First-principles data

## α-cristobalite silica, at a pressure of 3 GPa
non-SCC DFTB (tight binding) results
lowest zone-center optical phonon frequency (negative if imaginary): 70.13 cm⁻¹

## VZrN₂ (Pmm2, No. 25)
HSE06 results
highest spin moment of any atom: 0.879 μ_B

## NbVO₄ (Pmma, No. 51), moments aligned ferromagnetically
PBEsol results
average volume per atom: 18 Å³ per atom

## Sc2InGaSe6 (R3), +3% biaxial strain in the (0001) plane, other dimensions held
r2SCAN results
elastic strain energy: 20.48 meV per atom
average in-plane normal stress (+ tensile, − compressive): 4.336 GPa

## Ag₂CeGe₂ (I4/mmm, No. 139)
LDA (VWN) results
net magnetization: 0.2 μ_B/atom
measured: saturation moment per atom = 0.32 μB (in a saturating field, along a, 2 K, SQUID magnetisation at 70 kOe along [100])

## GeSe2 (I-42d)
PBEsol results
remark: without LO-TO splitting
maximum zone-center phonon frequency (no LO-TO splitting): 283 cm⁻¹

## 6H-silicon carbide, starting from P63mc structure 2
PBE results
average volume per atom: 11 Å³ per atom
measured: volume = 10.36 Å³/atom (6-layer polytype, diffraction)

## SnO (tin monoxide), two-dimensional (2D) nanosheet, biaxial in-plane strain ε = -1.6%
HSE06@PBE results
electron affinity: 2.8 eV

## Li2CdPb (F-43m)
PET-OMat-S (machine-learned potential) results
ΔHf: -0.2 eV per atom

## Te2MoO9 (P-3m1), at 5 GPa
PET-OMAD-S (machine-learned potential) results
average volume per atom: 14 Å³ per atom

## GaSb (gallium antimonide), uniaxial strain ∥ [001]: +1%
PBE results
elastic strain energy: 0.410 meV per atom
uniaxial normal stress (compression negative): 0.536 GPa

## rock-salt lanthanum antimonide
PBEsol results
remark: without LO-TO splitting
maximum zone-center phonon frequency (no LO-TO splitting): 132 cm⁻¹

## As2SeTe2 (C2/m)
PBE+D3(BJ) results
average volume per atom: 26 Å³ per atom

## VInCa₂O₅ (Ima2, No. 46)
r2SCAN results
theoretical lowest unoccupied minus highest occupied band energy on the Brillouin-zone sampling grid (can exceed the band gap, 0 if smaller than 0.1 eV): 0.00 eV

## InS (Fm-3m)
PBE+D3(BJ) results
ΔHf: -0.5 eV per atom
measured: InS (Pnnm): formation enthalpy = -33 kcal/mol (298 K)

## AuCs₂Cl₄ (I4/mmm, No. 139)
SevenNet-l3i5 (machine-learned potential) results
second-order elastic constant C11: 23.08 GPa
second-order elastic constant C12: 9.73 GPa
second-order elastic constant C13: 7.19 GPa
second-order elastic constant C33: 25.71 GPa
second-order elastic constant C44: 0.13 GPa